Computed values

compound & symmetry & system & functional & remark & result & experiment \\
\hline
CdZn$_2$O$_3$ & Cm, No. 8 & [100] axis strained uniaxially by +1.5% & PBE+D3 & - & energy relative to the unstrained cell 0.888 meV/atom; uniaxial stress, positive in tension 1.391 GPa & - \\
YScIn2Al2N6 & P3m1 & +1% uniaxial strain along [0001], other dimensions held & GGA-PBEsol & - & hole mass (harmonic mean over directions) 0.691 m_e; energy relative to the unstrained cell 1.327 meV/atom; uniaxial stress, positive in tension 4.037 GPa & - \\
mercuric sulfide & P6$_3$mc, No. 186 & - & Stillinger-Weber (force field) & - & volume 25 Å³/atom & HgS (F-43m): volume 25.05 Å³/atom (diffraction) \\
CoNiSn2 & Pmm2 & - & GGA-PBEsol & - & volume 16 Å³/atom & - \\
Hf$_2$GeSiSe$_2$ & P$\bar{4}$m2, No. 115 & - & r²SCAN & - & volume 18 Å³/atom & - \\
In3Ga2AlAsN5 & P3m1 & at 2 GPa & GGA-PBEsol & - & volume 15 Å³/atom & - \\
Rb$_4$PdPtC$_4$ & C2/m, No. 12 & - & GGA-PBEsol & - & volume 26 Å³/atom & - \\
ordered Sn$_{0.25}$Si$_{0.75}$O$_2$ & P3m1, No. 156 & - & MACE-MPA-0+D3(BJ) (machine-learned potential) & without LO-TO splitting & highest zone-center phonon 1205 cm-1 & - \\
SnZnTe$_2$ & R3m, No. 160 & - & rev-vdW-DF2 & - & electron effective mass 0.32 m_e & - \\
LaAlSi & I41md & +1% biaxial strain in the (001) plane & GGA-PBE & - & energy relative to the unstrained cell 1.905 meV/atom; mean in-plane stress, positive in tension 1.380 GPa & - \\
GeTiO3 & Pm-3m & - & GW (G0W0@LDA) & doubtful: the step to a band edge, which was taken from another method's bands, may not hold here & calculated smallest direct gap 3.370 eV & - \\
LaGe$_3$ & Pm$\bar{3}$m, No. 221 & - & r²SCAN & doubtful & mean Fermi velocity 6.220 10⁵ m/s & - \\
Hf$_2$NbN$_3$ & I4/mmm, No. 139 & - & MACE-MPA-0 (machine-learned potential) & - & volume 12 Å³/atom & - \\
Ge3SiO8 & C2/m & +2% uniaxial strain along [001], other dimensions held & r²SCAN & - & calculated smallest direct gap 2.902 eV & - \\
Ge2SeTe & - & sheet, +1% uniaxial strain in its plane, at right angles to a shortest lattice vector & r2SCAN+rVV10 & - & calculated smallest direct gap 0.839 eV & - \\
Pd$_3$AuCu$_4$ & Pmm2, No. 25 & [001] axis strained uniaxially by -3% & r²SCAN & doubtful: the k-mesh, or the interpolation on it, may be too coarse & density of states within about 0.2 eV of the Fermi level 0.364 states/eV per atom & - \\
AsSbSTe2 & R3m & at 3 GPa & PBE+D3(BJ) & - & volume 25 Å³/atom & - \\
Ag3CuBr4 & R-3m & - & LDA & - & volume 21 Å³/atom & - \\
ordered Sn$_{0.5}$Ge$_{0.125}$Si$_{0.375}$ & R3m, No. 160 & (0001)-plane biaxial strain: -0.5% & GGA-PBEsol & - & density of states within about 0.2 eV of the Fermi level 0.230 states/eV per atom; energy relative to the unstrained cell 0.353 meV/atom; mean in-plane stress, positive in tension -0.451 GPa & - \\
zinc-blende SiGe & F-43m & - & SevenNet-0 (machine-learned potential) & - & volume 22 Å³/atom & - \\
B4N3As & Pmm2 & +1% biaxial strain in the (100) plane, other dimensions held & GFN1-xTB (tight binding) & - & energy relative to the unstrained cell 3.512 meV/atom; mean in-plane stress, positive in tension 7.194 GPa & - \\
InGaPAs & P3m1, No. 156 & (0001)-plane biaxial strain: +1.2% & GFN1-xTB (tight binding) & - & lowest optical phonon at the zone centre (negative if imaginary) 40.50 cm⁻¹ & - \\
Ca$_3$Hf$_3$Cd$_2$C$_2$ & P$\bar{4}$m2, No. 115 & +3% biaxial strain in (001), no Poisson relaxation & GGA-PBEsol & - & energy relative to the unstrained cell 21.38 meV/atom; mean in-plane stress, positive in tension 5.244 GPa & - \\
CaMnF$_2$I$_2$ & R$\bar{3}$m, No. 166 & in the CaHgF$_2$I$_2$ lattice & GGA-PBE & - & mean distance to the nearest neighbour 2.333 Å; mean distance from the Mn site to its 2 nearest neighbours 2.566 Å & - \\
WMo$_2$ & P$\bar{3}$m1, No. 164 & - & AM05 & - & calculated band gap 0.0 eV & - \\
NiMnSb & I-4m2 & - & SCAN & not the ground state & magnetic moment 0.0 μB/atom & NiMnSb (C1b, F-43m): saturation moment per atom 1.28 μB \\
Cs$_4$Cr$_2$S$_5$ & Cm, No. 8 & - & r²SCAN & - & magnetic moment 0.5 μB/atom & - \\
Li4NaF5 & I4/mmm & - & GGA-PBEsol & - & electron effective mass 0.83 m_e & - \\
KAgBrI & R3m, No. 160 & - & PBE+D3(BJ) & - & hole mass (harmonic mean over directions) 0.847 m_e & - \\
zirconium mononitride & P$\bar{6}$m2, No. 187 & - & WC & - & calculated band gap 0.0 eV & ZrN (Fm-3m): band gap 0 eV (a metal, no gap) \\
hcp nickel & P6$_3$/mmc, No. 194 & under 4.5 GPa & GGA-PBEsol & - & magnetic moment 0.6 μB/atom & Ni (fcc, Fm-3m) at ambient pressure: saturation moment per atom 0.6 μB \\
EuSnN$_2$ & P3m1, No. 156 & +1.6% biaxial strain in (0001), no Poisson relaxation & r²SCAN & doubtful: the average over energy may be far from the value at the Fermi level itself, and can even change the other way & density of states within about 0.2 eV of the Fermi level 0.661 states/eV per atom & - \\